compound	symmetry	system	functional	remark	result	expt.
CoPt5GeSi5	No. 6	-	r2SCAN meta-GGA	-	near-Fermi-level density of states (DOS, window half-width ≈ 0.4 eV) 0.152 states/eV per atom	-
MnFe5Co	No. 8	(100) in-plane biaxial strain of +1.5%, no out-of-plane cell relaxation	SevenNet-l3i5 (machine-learned potential)	-	elastic strain energy 6.202 meV/atom; mean in-plane stress (negative in compression) 5.681 GPa	-
SiGe5N8	No. 6	uniaxial [001] strain of +1.5%, laterally clamped	PET-OMat-S (machine-learned potential)	without LO-TO splitting	highest phonon wavenumber at q = 0 (without LO–TO splitting) 893 1/cm	-
Mg2Zn3O5	No. 119	-	SCAN	doubtful: it includes the strain energy of another functional's geometry	ΔE_f -2.16 eV/atom	-
Ba2PCl	No. 166	+3% (10-10) biaxial strain	DFT (PBEsol)	-	elastic strain energy 9.278 meV/atom; mean in-plane stress (negative in compression) 1.452 GPa	-
Ni2SeS	P-6m2	-	PET-OMat-S (machine-learned potential)	-	frequency of the lowest Γ-point optical mode (negative values denote imaginary frequencies) 96.86 1/cm	-
Sn3GeSi2N8	No. 6	(100) in-plane biaxial strain of +1.5%, no out-of-plane cell relaxation	revPBE+D3(BJ)	-	conduction-band effective mass 0.22 m_e	-
Cs2Pb2Cl3Br3	No. 99	2 GPa	PET-MAD-S 1.6 (machine-learned potential)	-	volume per atom 36.4 Å^3/atom	-
MgCdS2	No. 156	uniaxial [11-20] strain of -3%, laterally clamped	PBE0@PBE	-	computed E_gap 3.69 eV	-
W2MoSi6	No. 21	12 GPa	r2SCAN meta-GGA	-	computed E_gap 0.00 eV	-
alpha-Sn	Fd-3m	-	GFN1-xTB (tight binding)	-	modulus of rigidity (Hill average) 17.43 GPa; polycrystalline Young's modulus (Hill) 47.58 GPa; c11 74.51 GPa; c12 50.86 GPa; c44 22.61 GPa; VRH Poisson's ratio 0.365	C11 69.1 GPa (α (diamond cubic)), C12 29 GPa (diamond), C44 36.2 GPa (inelastic neutron scattering); Sn (I41/amd): Young's modulus 44.3 GPa (298 K, commercially pure); Sn (beta (white tin), I41/amd): Poisson's ratio 0.33; Sn (tetragonal, I41/amd): shear modulus 18.4 GPa
Ba2AsNbO6	No. 123	-	BLYP	-	near-Fermi-level density of states (DOS, window half-width ≈ 0.2 eV) 0.061 states/eV per atom	-
B2NP	P-6m2	-	r²SCAN+D3(BJ)	-	conduction-band effective mass 0.12 m_e	-
TiSi5N8	No. 82	-	MACE-MPA-0 (machine-learned potential)	-	incompressibility 227 GPa	-
TiSnS4	No. 156	-	PBE+D3(BJ)	doubtful	mean electronic dielectric constant ε_∞ 13.29; directionally averaged long-wavelength refractive index 3.646	-
MgCdSe2	R3m	at 4.5 GPa	PBE0@PBE	-	computed E_gap 3.13 eV	-
MgZn	No. 194	-1.2% uniaxial deformation along [0001]	DFT (PBE)	-	average strain perpendicular to the loading direction 0.338 %	-
PbAlS2F	No. 123	-	DFT-LDA	-	volume per atom 17.0 Å^3/atom	-
CoPt2Ni2Si4	No. 156	-1% uniaxial deformation along [0001]	DFT (PBE)	-	near-Fermi-level density of states (DOS, window half-width ≈ 0.2 eV) 0.490 states/eV per atom; elastic strain energy 0.650 meV/atom; uniaxial tensile stress (negative in compression) -1.233 GPa	-
AlSb	No. 216	+1.6% uniaxial deformation along [110]	r²SCAN+rVV10	-	elastic strain energy 1.919 meV/atom; uniaxial tensile stress (negative in compression) 1.310 GPa	-
Na3LiZn2S4	Imm2	at 10 GPa	DFT (PBEsol)	-	conduction-band effective mass 0.26 m_e	-
Zr2Si3CGe4	No. 160	-	PET-MAD-S 1.6 (machine-learned potential)	without LO-TO splitting	highest phonon wavenumber at q = 0 (without LO–TO splitting) 741 1/cm	-
HfLi	No. 187	-	DFT (PBE)	-	frequency of the lowest Γ-point optical mode (negative values denote imaginary frequencies) 123.6 1/cm	-
CoSbS	No. 198	-0.5% uniaxial deformation along [001]	DFT-LDA	-	conduction-band effective mass 3.76 m_e	-